* Sc2In2AlN5 (C2/m), (100) surface, 9.1 Å film: DFT-PBEsol WF 5.06 eV
* GaSb (gallium antimonide), (110) face, 13.2 Å film: HSE03 EA 3.90 eV; vs measured: electron affinity 4.06 eV (single crystal, (110) face, photoelectric threshold minus gap)
* ordered InSb0.5As0.5 (100) (P-4m2, no. 115), 6.8 Å film: SevenNet-l3i5 (machine-learned potential) E_surf 0.36 J m⁻²
* NbHfCN (R3m, no. 160): DFT (LDA) D(E) averaged from about 0.4 eV below to about 0.4 eV above E_F 0.308 states/eV per atom
* ordered In0.5Ga1.5BP3 (P3m1, no. 156), silicon-on-gallium substitution (SiGa) (site 2 of 3), 1 in 9: DFT-PBEsol unit-cell parameter a 3.647 Å, cell length c 18.55 Å, average of the 4 shortest interatomic distances from the doping site 2.235 Å, relative change in volume per atom -0.397 %
* AlIn2As3 (11-20) (P3m1, no. 156), 6.4 Å film: revPBE ionization potential 5.01 eV
* β-silicon nitride (0001) (P63/m, no. 176), 7.3 Å film: DFT (LDA) ionization potential 5.95 eV
* ordered HfS1.2Se0.8 (P3m1, no. 156): HSE06@PBE computed largest energy gap near the Fermi level 0.887 eV, computed HOMO-LUMO gap 0.887 eV; vs measured: HfS1.2Se0.8 (alloy, CdI2-type layered hexagonal, P-3m1): band gap 1.66 eV (300 K, optical absorption)
* TlVO3 (thallium metavanadate) (Pbcm, no. 57), (010) face, 5.5 Å film: DFT-PBEsol E_surf 0.21 J m⁻²
* PtAsBr (P3m1): DFT-PBE (remark: doubtful: it includes the strain energy of another functional's geometry) E_f -0.30 eV atom⁻¹
* In4ScAlN6 (Cm): DFT-PBE hole effective mass (harmonic mean over directions) 0.415 mₑ, Voigt–Reuss–Hill shear modulus 57.11 GPa, VRH Young's modulus 149.9 GPa, maximum phonon frequency at Γ (simulation cell) 650.1 cm⁻¹, energy of mixing ΔE_mix (reference states: In2AlN3 and In2ScN3, both in space group Cmc21) 11.00 meV atom⁻¹, Hill-averaged Poisson ratio 0.313
* ordered Sc0.5Ga0.5N (11-20) (P3m1, no. 156), 6.8 Å film: DFT-HSE06 computed E_g^dir 3.028 eV
* ordered Sn0.5Si0.25Ge0.25O2 (Immm, no. 71): MACE-MPA-0 (machine-learned potential) Voigt–Reuss–Hill shear modulus 113.0 GPa, VRH Young's modulus 286.3 GPa, maximum phonon frequency at Γ (simulation cell) 777.2 cm⁻¹, energy of mixing ΔE_mix (reference states: SnGeO4 and SnSiO4, both in space group Cmmm) 2.442 meV atom⁻¹
* ordered MgTe0.5Se0.5 (P-4m2, no. 115), iodine-on-tellurium substitution (ITe), 1 in 8: DFT-PBE ΔE_sub 1.15 eV
* InNbScC (10-10) (P63mc, no. 186), 11.3 Å film: DFT-PBEsol D(E) averaged from about 0.2 eV below to about 0.2 eV above E_F 0.614 states/eV per atom
* InCsTe3 (010) (P21/c, no. 14), 6.6 Å film: HSE06@PBE computed bandgap energy 2.42 eV